Nb2MoN3 [P-6m2], neutral N vacancy (next to 3 Mo and 3 Nb), 24-atom cell by DFT (LDA) (remark: doubtful) → density of states within about 0.4 eV of the Fermi level 0.333 states/eV per atom
NiCu2Al [F-43m], (1 1 0) facet, film 10.1 angstroms in thickness by DFT (PBE) (remark: doubtful: it includes the strain energy of another functional's geometry) → surface energy 1.50 J/m²
ZrWN2 [P-6], Ti incorporated on the Zr sublattice (Ti_Zr) (6-fold site), x_Ti = 11.1% by DFT (r2SCAN) → density of states within about 0.4 eV of the Fermi level 0.151 states/eV per atom
PtCuAl3 [P3m1], neutral Pt monovacancy (V_Pt), cell size N_atoms = 30 by DFT (LDA) → density of states within about 0.4 eV of the Fermi level 0.224 states/eV per atom
SnCSi [P3m1], In incorporated on the Sn sublattice (In_Sn) (4-fold site), 1 out of 8 by TPSS (remark: doubtful: it includes the strain energy of another functional's geometry) → substitution energy 0.40 eV
wurtzite ZnO [P63mc], (10-10) surface, 8.4 Å film by PBE+D3+U → ionization potential 6.08 eV [measured: ionisation energy = 8 eV ((10-10) face)]
SiH [P-3m1] by rev-vdW-DF2 → energy of formation 0.06 eV per atom
Sr2OS [R-3m], (11-20) facet, film 5.9 angstroms in thickness by DFT (PBE) → ionization potential 3.83 eV